Computed values

Within r²SCAN+rVV10, MnSb2O6 (P-31m) is found to have a volume of 12.0 Å³/atom. Experimentally, MnSb2O6 (P-31m) has a volume of 12.16 Å³/atom (298 K, diffraction).
Within r2SCAN, Ca$_2$Ir$_2$B (C2/c, no. 15) is found to have a volume of 18.0 Å³/atom.
KAlCr2O8 (C2/m) was studied in r2SCAN, where its volume equals 14.5 Å³/atom.
Within r2SCAN, Ti2MoZn (Fm-3m) is found to have a volume of 15.5 Å³/atom.
TlMnBr$_4$ (R$\bar{3}$, no. 148) was studied in r2SCAN, where its volume equals 32.0 Å³/atom.
Within r2SCAN, LiAl(SO$_4$)$_2$ (lithium aluminum sulfate) (P$\bar{4}$, no. 81) is found to have a volume of 14.6 Å³/atom.
NaNiF$_3$ (sodium nickel fluoride) (Pnma, no. 62) was studied in r2SCAN, where its volume equals 11.2 Å³/atom. In experiments on it, the volume is 11.42 Å³/atom (293 K, diffraction).
Within r²SCAN+rVV10, YSiTe$_3$ (R$\bar{3}$, no. 148) is found to have a volume of 33.1 Å³/atom.
SrMgMnN2 (P-3m1) was studied in r2SCAN, where its volume equals 14.1 Å³/atom.
Within PBE, MnP$_2$ (manganese diphosphide) (Pnnm, no. 58) is found to have a volume of 13.4 Å³/atom.
Within r²SCAN+D4, (C$_6$H$_4$O$_2$)(Cl$_2$) (P$\bar{1}$, no. 2) is found to have a volume of 13.8 Å³/atom.
Within r²SCAN+U, Mg$_2$ScCr$_3$O$_8$ (C2, no. 5) is found to have a volume of 10.7 Å³/atom.
Within r2SCAN, RbPd4As2 (R-3m) is found to have a volume of 21.6 Å³/atom.
Zr$_2$Bi (C2/m, no. 12) was studied in PBE, where its volume equals 24.0 Å³/atom.
Within r2SCAN, ZnBeS2 (R3m) is found to have a volume of 17.0 Å³/atom.
CsMnF2 (Cmcm) was studied in r²SCAN+U, where its volume equals 21.9 Å³/atom.
Within r²SCAN+rVV10, HgBe4S5 (I-4) is found to have a volume of 16.1 Å³/atom.
Tc$_2$FeSi (Fm$\bar{3}$m, no. 225) was studied in r2SCAN, where its volume equals 12.8 Å³/atom.
Within PBE, Sr$_2$ThP$_2$ (R$\bar{3}$m, no. 166) is found to have a volume of 33.3 Å³/atom.
Within r2SCAN, ZrPd$_2$Zn (Pmmn, no. 59) is found to have a volume of 16.1 Å³/atom.
Rb$_2$CuMoCl$_6$ (P$\bar{3}$m1, no. 164) was studied in r²SCAN+U, where its volume equals 26.3 Å³/atom.
Within PBE, TaSbO$_4$ (C2/c, no. 15) is found to have a volume of 14.1 Å³/atom. In the lab, TaSbO4 (Pnna) shows a volume of 13.37 Å³/atom (diffraction).
Ca$_6$Ni$_8$Zn$_{15}$ (Fm$\bar{3}$m, no. 225) was studied in r2SCAN, where its volume equals 16.2 Å³/atom.
Ti2OI2 (I4/mmm) was studied in r²SCAN+rVV10, where its volume equals 23.9 Å³/atom.
Ni2HfGa (Fm-3m) was studied in PBE, where its volume equals 14.1 Å³/atom. As measured, it has a volume of 13.81 Å³/atom (diffraction).
Li$_2$MnSiO$_4$ (lithium manganese silicate) (I$\bar{4}$, no. 82) was studied in r²SCAN+U, where its volume equals 10.6 Å³/atom. In experiments on Li2MnSiO4 (Pmn21), the volume is 10.52 Å³/atom (295 K, diffraction).
Within r2SCAN, Li$_4$AlOsO$_6$ (C2, no. 5) is found to have a volume of 8.6 Å³/atom.
Sb$_2$OS$_2$ (antimony oxysulfide) (Pmmn, no. 59) was studied in r²SCAN+D4, where its volume equals 24.2 Å³/atom. Measurements on Sb2OS2 (P-1) find a volume of 21.36 Å³/atom (diffraction).
Mo$_2$ReO$_8$ (C2/m, no. 12) was studied in r²SCAN+rVV10, where its volume equals 13.5 Å³/atom.
Within r²SCAN+rVV10, BaPdS$_2$ (Cmcm, no. 63) is found to have a volume of 25.3 Å³/atom.
Within r2SCAN, half-Heusler LiAuSb is found to have a volume of 21.1 Å³/atom.
La$_3$Ir$_2$PtZn$_3$ (P$\bar{6}$2m, no. 189) was studied in r2SCAN, where its volume equals 21.1 Å³/atom.